First-principles data

1. gas-phase reaction SbI3 + HF → SbFI2 + HI: CCSD(T)//PBE0-D3(BJ) (remark: not checked against measurements) reaction enthalpy at 298 K 46.5 kJ/mol
2. B32 LiZn: RPBE lattice constant a 6.2665 Å [lab value: a = 6.209 Å]
3. clean Rh(111) surface, C atom (in C2H5Ga; bonded to 3 H and C) of reacted GaEt3 (split into C2H5Ga (on Rh) and 2 × C2H5 (on Rh)), coverage 1.01 per nm²: r2SCAN ΔSCF on r2SCAN+rVV10 geometries (remark: not checked against measurements; other products may be lower) initial-state part of the C 1s shift (relative to C bonded to 3 H and C in gaseous GaEt3, after adding the adsorbate-free surface's work function) 1.30 eV
4. gaseous MoO2Cl(OtBu)⁺, doublet, cation of: (tert-butoxo)chlorodioxomolybdenum: ωB97X-D3(BJ) largest O-Mo-O angle 108 degrees
5. InGaZnO4 (amorphous, low density, 5.53 g/cm³), Zn atom (bonded to 4 O; 3.40 Å from the defect) at an O vacancy holding one H (charge -1; as H on metal; the missing O was bonded to 2 In, 1 Ga and 1 Zn; nearest metals Zn at 1.6 Å, In at 2.0 Å, In at 2.7 Å, Ga at 3.3 Å and Zn at 3.4 Å): HSE06 on r2SCAN geometries (remark: such values missed their lab check; a learned potential made the glass; metals trap two of the electrons, and in HSE06 such forms are almost never as stable as charge +1; includes a lasting rearrangement of the glass) quadrupole coupling C_Q of ⁶⁷Zn 10.9 MHz
6. Al2Ca (Fd-3m), Al self-interstitial, in an open site, not as a dumbbell, lowest such form found: r2SCAN + dilute-defect thermodynamics (remark: not checked against measurements) effective (Arrhenius) formation energy at 300 °C (stoichiometric crystal) 3.02 eV, effective (Arrhenius) formation energy at 300 °C (0.2 at.% excess Al) 2.57 eV, effective (Arrhenius) formation energy at 300 °C (0.2 at.% excess Ca) 3.68 eV
7. the gas-phase dissociative electron attachment e⁻ + SiOBr → SiBr + O⁻: r2SCAN-D4//ωB97X-D3(BJ) (remark: not checked against measurements) thermochemical threshold energy at 0 K 4.33 eV
8. Al–O bond cleavage in AlF2(H2O)-OAl(OH)2(H2O) (a cluster model of Al2O3) by HF in aqueous solution, 3 further explicit waters, etchant at 1 mol/L, a path on which the metal first binds the new group: r2SCAN-D4/SMD//B3LYP-D4 (remark: this method missed its lab check; the metal has fewer neighbors than in many solids, so may react far more easily than its film; the metal may hold too few waters; ωB97M-V's barriers on metals are below measured ones; forms with a further bridge, which can be much lower, were left out) Gibbs energy barrier at 25 °C (largest rise from the reactants or any minimum reached first) 26.5 kJ/mol, log10 of the Eyring rate per bond in s⁻¹ (25 °C, 1 mol/L of etchant) 8.2
9. clean Mo(110) surface, reaction CHO2* → CHO* + O* at a full inhibitor layer of HCOOH (bound by HCOOH → CHO2* + ½ H2; 7.2 per nm²), 1.54 nm² cell: rev-vdW-DF2//r2SCAN+rVV10 (remark: r2SCAN+rVV10 missed its lab check on layers' densities and losses) activation barrier 1.65 eV
10. O vacancy plus 2 extra H atoms near the interface between (001)-oriented bixbyite In2O3 and an amorphous Al2O3 overlayer, 4.7 Å into the bixbyite In2O3 from interface 1: HSE (remark: one site in one model; the passivant doesn't stay bonded at the defect) net spin moment (charge state +3) 1 μB, largest Hirshfeld spin of one atom, on In (charge state +3) 0.12 μB
11. TaP (I41md), free-standing 0.49 nm diameter [100] nanowire, 4 atoms per repeat, as Ta2P2, 300 K, current along the wire: r²SCAN (remark: not checked against measurements; another spin state competes) ballistic conductance (Fermi level shifted by -0.2 eV) 1.51 G₀, ballistic conductance (Fermi level shifted by -0.1 eV) 0.488 G₀, ballistic conductance (Fermi level shifted by +0.1 eV) 0.474 G₀, ballistic conductance (Fermi level shifted by +0.2 eV) 2.46 G₀
12. reaction tmm* → CH2CCH2* + CH2* on Cu(111), tmm: trimethylenemethane: r2SCAN+rVV10//rev-vdW-DF2 (remark: not checked against measurements) reaction energy (each species adsorbed separately) 1.76 eV
13. the aqueous cleavage of the Si-N bond of Si(NH2)2F-NHSiH3 (a cluster model of silicon nitride) by water, 1 further explicit water, in pure water, associative path: ωB97M-V/SMD//B3LYP-D4 (remark: this method missed its lab check; the change with temperature is unreliable; ωB97M-V's Si-N barriers are far below those from measured etch rates) Gibbs energy barrier at 80 °C (largest rise from the reactants or any minimum reached first) 83.4 kJ/mol, log10 of the Eyring rate per bond in s⁻¹ (80 °C, in pure water) 0.5, Gibbs energy barrier at 160 °C (largest rise from the reactants or any minimum reached first) 97.1 kJ/mol, log10 of the Eyring rate per bond in s⁻¹ (160 °C, in pure water) 1.2
14. individual Au atom on the (0001) surface of Ti: transition-state theory on RPBE with PBEsol's prefactor (remark: the same calculation in r2SCAN+rVV10 missed its lab check on barriers) rate per path of hopping in the easiest direction (25 °C) 3.6e+10 s⁻¹, rate per path of hopping in the easiest direction (100 °C) 7.7e+10 s⁻¹
15. SiBCN (amorphous, 8 at% H, model formula Si28B24N54C8H10), reaction Si-C + NH3 → Si-NH2 + H-C of one molecule with one Si-C bond, mean over 3 typical bonds: r2SCAN+rVV10 (remark: this method missed its lab check on reaction energies; the glass is a bond-switching model; this glass's gap and easiest reactions may be those of defects; many such bonds gave no path; at some sites the attacked bond doesn't fully break) reaction energy (from the free gas and the empty glass, negative if favourable) 3.11 eV
16. gas-phase reaction Fe(Me-amd)2 → Fe(Me-amd) + Me-amd, Me-amd: N,N'-dimethylacetamidinato: a collision-limit estimate on r2SCAN-D4//PBE0-D3(BJ) (remark: not checked against measurements; a ground state's spin is unsure) log10 of an upper bound on the high-pressure rate constant in s⁻¹ (200 °C) -22.3, log10 of an upper bound on the high-pressure rate constant in s⁻¹ (300 °C) -15.0, log10 of an upper bound on the high-pressure rate constant in s⁻¹ (400 °C) -9.9
17. a-HfO2 with an OH site density of 6.7 sites/nm², reaction SnCl4 → SnCl3* + Cl*, 1.19 nm² cell, gas at 10 Pa: transition-state theory on HSE06-D3(BJ)//r2SCAN+rVV10 (remark: r2SCAN+rVV10 missed its lab check on sticking probabilities; one patch of a glass that a learned potential made; the product can fall back, so it assumes a further step that takes 1 s) log10 of the net rate per site in s⁻¹, ignoring competing reactions (150 °C) -4.7, log10 of the net rate per site in s⁻¹, ignoring competing reactions (250 °C) -3.8, log10 of the net rate per site in s⁻¹, ignoring competing reactions (350 °C) -3.2, log10 of the net rate per site in s⁻¹, ignoring competing reactions (450 °C) -2.8
18. amorphous In-Ga mixed oxide with a molar In-to-Ga ratio of 1:2, O atom (bonded to 1 In and 2 Ga; 3.30 Å from the defect) at an O vacancy (charge +2; the missing O was bonded to 4 Ga; nearest metals Ga at 2.1 Å, Ga at 2.1 Å, Ga at 2.1 Å, Ga at 2.2 Å and Ga at 3.3 Å): HSE06 on r2SCAN geometries (remark: such values missed their lab check; a learned potential made the glass) quadrupole coupling C_Q of ¹⁷O 6.02 MHz
19. Ni (Fm-3m), adsorbed atomic S on the (111) surface, unreconstructed, with the B step (close-packed, with a triangular microfacet), on the vicinal (332) surface with terraces 11.3 Å wide, one S per 7.3 Å of step, with S at the step, bonded to 1 Ni of the step's foot, 2 Ni of the step's edge and 2 Ni of the terrace: r2SCAN+rVV10 on rescaled PBEsol geometries magnetic moment of S 0.1 μB
20. Si2N2O in the amorphous state, one He atom, at one cell's bottleneck, in a ring of 6 Si, 4 N and 2 O atoms, centred 1.88 Å from the nearest atom of the undisturbed glass, closest contact He to O 2.02 Å: PBE0-D3(BJ) on r2SCAN+rVV10 geometries (remark: not checked against measurements; a learned potential made the glass) barrier to permeation (highest point of the easiest path through the glass, relative to the free gas) 1.14 eV, barrier to diffusion (highest point of the easiest path through the glass, relative to the lowest site) 1.16 eV
21. isolated system of one neutral fluorine atom and one neutral cesium atom, lowest electronic state found, head-on collision, by centre-of-mass energy: scalar-relativistic ωB97M-V (remark: not checked against measurements) distance of closest approach (at 1 eV) 1.587 Å, distance of closest approach (at 3 eV) 1.522 Å, distance of closest approach (at 10 eV) 1.374 Å, distance of closest approach (at 30 eV) 1.181 Å, distance of closest approach (at 100 eV) 0.950 Å, distance of closest approach (at 300 eV) 0.727 Å
22. P6_3mc GaN with a substitutional Mg_Ga concentration of 6.1×10²⁰ cm⁻³ (1.39% of Ga sites), periodic array of neutral dopants, at the undoped r2SCAN lattice, no spin-orbit coupling: r²SCAN (remark: not checked against measurements) Fermi level below the valence band edge (undoped host with as many holes in rigid bands) 0.103 eV, density of states at the Fermi level (undoped host with as many holes in rigid bands) 9.5e+21 per eV per cm³
23. gas-phase reaction CF4 → CF3 + F: PBE0-D3(BJ) C-F distance to the leaving ligand in the reactant 1.318 Å, total Wiberg-Mayer bond order to the leaving ligand 0.92, relaxed force constant of the bond that breaks 609 N/m, Bader charge on the leaving ligand in the reactant -0.65 e, electronic dissociation energy to unrelaxed fragments 537 kJ/mol
24. 4H-SiC, Mg replacing Si, 4H polytype, charge +1, spin 3/2, on the quasi-cubic site of Si, about C3v symmetry: r2SCAN on HSE06 geometries (remark: such values missed their lab check; not corrected for spin contamination; values under 150 MHz may be the supercell's) zero-field splitting D (spin-spin part only) 126 MHz, size of the zero-field splitting E (spin-spin part only) 0.00 MHz